Al4TiGeO10 (space group Amm2) / DFT-r2SCAN / lattice constant a 9.561 Å / lattice constant b 3.581 Å / lattice constant c 9.345 Å
AlN (space group P42/mnm), Sc substituting for Al, 1 in 32 / DFT-HSE06 / lattice constant a 5.297 Å / lattice constant c 3.111 Å / mean distance from the doped site to its 4 nearest neighbours 2.047 Å / change in volume per atom 1.045 %
SnGe₁₁ (space group R3), As on the Ge site (site 2 of 7), 1 in 44 / DFT-r2SCAN / lattice constant a 7.030 Å / lattice constant c 20.09 Å / mean distance from the doped site to its 4 nearest neighbours 2.534 Å / change in volume per atom 0.511 %
Cr2GaC MAX phase (space group P63/mmc), Pd substituting for Ga, 1 in 8 / DFT-PBEsol / lattice constant a 2.820 Å / lattice constant c 12.54 Å / mean distance from the doped site to its 12 nearest neighbours 2.747 Å / change in volume per atom 0.431 %
Ba4Ti3O10 (space group Fmm2), V substituting for Ti (site 1 of 2), 1 in 6 / DFT-HSE06 / lattice constant a 5.691 Å / lattice constant b 28.93 Å / lattice constant c 5.715 Å / mean distance from the doped site to its 6 nearest neighbours 1.983 Å / change in volume per atom -0.384 %
Al₄Ni₂HfY (space group Amm2) / DFT-r2SCAN / lattice constant a 6.635 Å / lattice constant b 4.060 Å / lattice constant c 9.708 Å
Mn₂₃C₆ (space group Fm3̄m), Ti on the Mn site (12-fold site), 1 in 23 / DFT-r2SCAN (remark: doubtful) / lattice constant a 10.54 Å / mean distance from the doped site to its 12 nearest neighbours 2.523 Å / change in volume per atom 0.856 %
rock-salt BaO, H on the O site, 1 in 16 / DFT-r2SCAN / lattice constant a 5.546 Å / mean distance from the doped site to its 6 nearest neighbours 2.877 Å / change in volume per atom 0.111 %
AlCo₈Nb₃ (space group P3m1) / DFT-r2SCAN / lattice constant a 4.762 Å / lattice constant c 7.806 Å
CdCN₂ (space group R3̄m), Ge on the N site, 3.85% Ge / DFT-r2SCAN / lattice constant a 3.603 Å / lattice constant c 14.69 Å / mean distance from the doped site to its nearest neighbour 1.845 Å / change in volume per atom 4.185 %
Cu₃Mg₂Ge (space group P6₃/mmc), Ni on the Cu site, 1 in 18 / DFT-r2SCAN / lattice constant a 5.015 Å / lattice constant c 7.944 Å / mean distance from the doped site to its 12 nearest neighbours 2.673 Å / change in volume per atom -0.396 %
VBaAsO₆ (space group P312) / DFT-r2SCAN / lattice constant a 4.983 Å / lattice constant c 5.750 Å
Rh5PdSe8 (space group F222), S substituting for Se (next to 1 Pd and 3 Rh), 1 in 16 / DFT-PBEsol / lattice constant a 10.11 Å / lattice constant b 10.29 Å / lattice constant c 10.30 Å / mean distance from the doped site to its 4 nearest neighbours 2.337 Å / change in volume per atom -0.909 %
Ca₃Sr₂Ba₂ (space group R3̄m) / DFT-r2SCAN / lattice constant a 6.679 Å / lattice constant c 28.47 Å
Zn₂Hg₂SeTe₃ (space group Pm), Cl on the Se site (site 1 of 2), 1 in 4 / DFT-r2SCAN / lattice constant a 7.608 Å / lattice constant b 4.425 Å / lattice constant c 14.74 Å / mean distance from the doped site to its 4 nearest neighbours 3.086 Å / change in volume per atom 1.218 %
Mg3Y3PdCuGa (space group P-6), Cd substituting for Cu, 16.7% Cd / DFT-r2SCAN / lattice constant a 7.539 Å / lattice constant c 4.039 Å / mean distance from the doped site to its 6 nearest neighbours 2.828 Å / change in volume per atom 1.024 %
Nb₂Ca₂O₇ (space group C2/m), Na on the Ca site, 1 in 6 / DFT-r2SCAN / lattice constant a 6.763 Å / lattice constant b 9.622 Å / lattice constant c 5.518 Å / mean distance from the doped site to its 6 nearest neighbours 2.403 Å / change in volume per atom 0.286 %
Mo₃TaC₂N₂ (space group P6̄m2) / DFT-r2SCAN / lattice constant a 2.905 Å / lattice constant c 11.39 Å
A15-type V₃Ge, Cr on the Ge site, 25% Cr / DFT-r2SCAN / lattice constant a 4.718 Å / mean distance from the doped site to its 12 nearest neighbours 2.617 Å / change in volume per atom -1.117 %
LaRh6Ge3As (space group P-6m2), Ga substituting for Ge, 1 in 9 / DFT-r2SCAN / lattice constant a 7.163 Å / lattice constant c 3.902 Å / mean distance from the doped site to its 6 nearest neighbours 2.564 Å / change in volume per atom 0.016 %
ordered Cs₀.₅Rb₀.₅S (space group Imm2) / DFT-r2SCAN / lattice constant a 5.093 Å / lattice constant b 7.240 Å / lattice constant c 8.791 Å / density 2.894 g/cm³ / mean distance to the nearest neighbour 2.761 Å / mean distance from Rb to its 6 nearest neighbours 3.433 Å
Ga₅AuTe₈ (space group P4̄2m), Bi on the Te site (next to 1 Au and 2 Ga), 12.5% Bi / DFT-r2SCAN / lattice constant a 5.929 Å / lattice constant c 12.43 Å / mean distance from the doped site to its 3 nearest neighbours 2.762 Å / change in volume per atom 0.139 %
GaKPo₂ (space group I4/mcm) / DFT-r2SCAN / lattice constant a 8.841 Å / lattice constant c 7.189 Å
211 MAX phase AlTa₂C, Co on the Al site, 1 in 8 / DFT-r2SCAN / lattice constant a 3.074 Å / lattice constant c 13.90 Å / mean distance from the doped site to its 12 nearest neighbours 2.946 Å / change in volume per atom -0.427 %
SnSc₁₅O₂₄ (space group C2) / DFT-HSE06 / lattice constant a 13.94 Å / lattice constant b 9.873 Å / lattice constant c 9.866 Å
Zn₂HgCdTe₄ (space group P4̄m2), Se on the Te site (next to 2 Hg and 2 Zn), 12.5% Se / DFT-HSE06 / lattice constant a 4.445 Å / lattice constant c 12.66 Å / mean distance from the doped site to its 4 nearest neighbours 2.614 Å / change in volume per atom -2.447 %
SnSc₄C₂Se (space group P6̄m2) / DFT-r2SCAN / lattice constant a 3.443 Å / lattice constant c 13.56 Å / density 4.792 g/cm³ / mean distance to the nearest neighbour 2.480 Å / shortest distance between two atoms 2.311 Å
Ge₂Si₅ (space group C2/m), Ga on the Si site (site 3 of 5), 1 in 30 / DFT-r2SCAN / lattice constant a 17.00 Å / lattice constant b 3.892 Å / lattice constant c 9.540 Å / mean distance from the doped site to its 4 nearest neighbours 2.396 Å / change in volume per atom 0.307 %
TaSe₂H (space group Cm) / HSE06+D3 / lattice constant a 3.398 Å / lattice constant c 20.26 Å / density 8.361 g/cm³ / mean distance to the nearest neighbour 2.291 Å / mean distance from Ta to its 3 nearest neighbours 1.962 Å
Heusler Ga₂IrLi / DFT-PBEsol / lattice constant a 6.017 Å; vs measured: a = 6.004 Å (diffraction)
Sn₂MgAs₂ (space group R3̄m) / DFT-r2SCAN / lattice constant a 4.054 Å / lattice constant c 25.43 Å / density 5.664 g/cm³ / mean distance to the nearest neighbour 2.780 Å / shortest distance between two atoms 2.764 Å
ordered Si₀.₅Ge₀.₅ (space group Cm), Al on the Si site (next to 3 Ge and 1 Si), 1 in 18 / DFT-r2SCAN / lattice constant a 13.02 Å / lattice constant b 3.925 Å / lattice constant c 5.577 Å / mean distance from the doped site to its 4 nearest neighbours 2.438 Å / change in volume per atom 0.670 %